Simulation summary

InGaO3 (space group Cmc21), +1% biaxial strain in the (010) plane by rev-vdW-DF2 -> atomic volume 12.8 Å³ per atom [experiment: unstrained InGaO3 (P63/mmc): volume = 11.42 Å³/atom (diffraction)]
Hg5SSeTe3 (space group #160), +0.8% isotropic strain within the (0001) plane by SOGGA -> atomic volume 31.4 Å³ per atom
SrFeAlSe4 (space group P4/nbm) by HSE06 -> atomic volume 27.2 Å³ per atom
Sr3MoO6 (space group #12), at 5 GPa by GW (G0W0 from r2SCAN) -> calculated smallest direct gap 4.223 eV, median of the energy distribution of optical transitions 9.536 eV
CrPt2Ag (space group #123) by SevenNet-l3i5 (machine-learned potential) -> formation enthalpy -0.16 eV atom⁻¹
tetragonal La2CoO4 (space group I4/mmm) by PET-OMat-S (machine-learned potential) -> elastic modulus C44 55.28 GPa, Poisson's ratio from the Hill-averaged bulk and shear moduli 0.254, polycrystalline longitudinal sound velocity 4.994 km s⁻¹, transverse acoustic velocity vT in polycrystalline form 2.869 km s⁻¹, Debye temperature derived from elastic moduli 396.7 K
MnRh2In4 (space group #123) by r2SCAN -> calculated bandgap energy 0.00 eV
cubic BaFeO3, uniaxial strain ∥ [111]: +2.4%, transverse dimensions constant by LDA -> density of electronic states g(E) within roughly 0.2 eV on either side of the Fermi level 0.256 states/eV per atom, spin polarization near the Fermi level -22.60 %, maximum local spin moment 2.777 μ_B
C14H24N2NiO15P4 (space group #15) by r2SCAN+rVV10 -> calculated bandgap energy 2.95 eV
NbMo3Se7Te (space group #156), -2% isotropic strain within the (0001) plane by LDA -> calculated bandgap energy 0.00 eV
CsLiZrF6 (space group P312), +3% biaxial strain in the (0001) plane by r2SCAN -> atomic volume 19.1 Å³ per atom
Hf3O5 (space group #15) by WC (remark: doubtful: it includes the strain energy of another functional's geometry) -> formation enthalpy -3.21 eV atom⁻¹
Ti4TaCrSi4 (space group #156) by GAM -> magnetization M 0.30 μB per atom
trirutile Ta2VO6 by r2SCAN (remark: not the ground state) -> elastic modulus C44 85.95 GPa, maximum local spin moment 2.214 μ_B, Poisson's ratio from the Hill-averaged bulk and shear moduli 0.305, polycrystalline longitudinal sound velocity 6.439 km s⁻¹, transverse acoustic velocity vT in polycrystalline form 3.412 km s⁻¹, Debye temperature derived from elastic moduli 502.7 K
ordered V3Ge0.5Si0.5 (space group #200), at 6 GPa by r2SCAN -> reflectance at 589 nm 60.27 %, real refractive index (193 nm) 1.787
NiVO4 (space group #13), at 3 GPa by r2SCAN -> atomic volume 9.1 Å³ per atom